Calculated properties

orthorhombic MnGa₂SbO₈ (space group Cmmm), P = 15 GPa; PBEsol; total magnetic moment per atom 0.17 μ_B/atom
trigonal Ta₄W₂Mo₃ (space group P3̄m1); WC (remark: doubtful: it includes the strain energy of another functional's geometry); heat of formation -0.14 eV/atom
Pb2SnMgTe4 (space group R-3m); r2SCAN; direction-averaged hole mass m_h (harmonic mean) 0.137 mₑ
monoclinic PbGe₃SSe₃ (space group Cm), -2.25% [010] uniaxial strain, lateral dimensions fixed; r2SCAN; strain energy 3.565 meV per atom; uniaxial stress (tension positive) -2.100 GPa
monoclinic C₁₀H₈BrSb₃O₂ (space group P2₁/m); B1WC; calculated lowest direct band-gap energy E_dir 0.966 eV
SrMg6Al2 (space group P4/mmm), +1.5% biaxial strain in the (001) plane; HSE06; calculated band gap 0.00 eV
SrMg2La (space group Fm-3m); PBEsol; mean atomic volume 32.4 A^3/atom
orthorhombic NiAl₃ (nickel trialuminide) (space group Pmmm), -1.6% equibiaxial strain in (001); EAM (force field); frequency of the lowest Γ-point optical mode (negative values denote imaginary frequencies) 169.6 cm⁻¹
triclinic C₁₀H₂CuF₁₂O₄ (space group P1̄), P = 1 GPa; r²SCAN+D3(BJ)-ATM; mean atomic volume 10.8 A^3/atom [lab value: C10H2CuF12O4 (P-1) at ambient pressure: volume = 12.02 Å³/atom (100 K, diffraction)]
orthorhombic ordered In₀.₂Al₀.₈N (space group Imm2); PBEsol; static ε_r 9.3
rhombohedral CoPd₃Pt₃ (space group R3m), ↑↓↑↓ spin stacking of (0001) planes; PBEsol; density of states N(E) averaged over approximately E_F ± 0.4 eV 1.402 states/eV per atom; highest spin magnetic moment among all atomic sites 1.997 μ_B
rhombohedral MnAgCu₂ (space group R3̄m), P = 10 GPa; SevenNet-l3i5 (machine-learned potential); mean atomic volume 13.1 A^3/atom
tetragonal CuC₄N₆ (space group P4₂/mnm); DD-RSH-CAM; highest spin magnetic moment among all atomic sites 0.867 μ_B [lab value: CuC4N6 (Pnnm): ordered moment = 1.05 μB (powder, for Cu)]
tetragonal PCl₅ (phosphorus(V) chloride) (space group P4/nmm); HSE06+D3(BJ); calculated lowest direct band-gap energy E_dir 2.563 eV
orthorhombic AgHS (space group Aem2); HLE17; calculated band gap 2.78 eV
W (space group Im-3m), -2.25% uniaxial strain along [111]; GFN1-xTB (tight binding); strain energy 12.54 meV per atom; uniaxial stress (tension positive) -11.57 GPa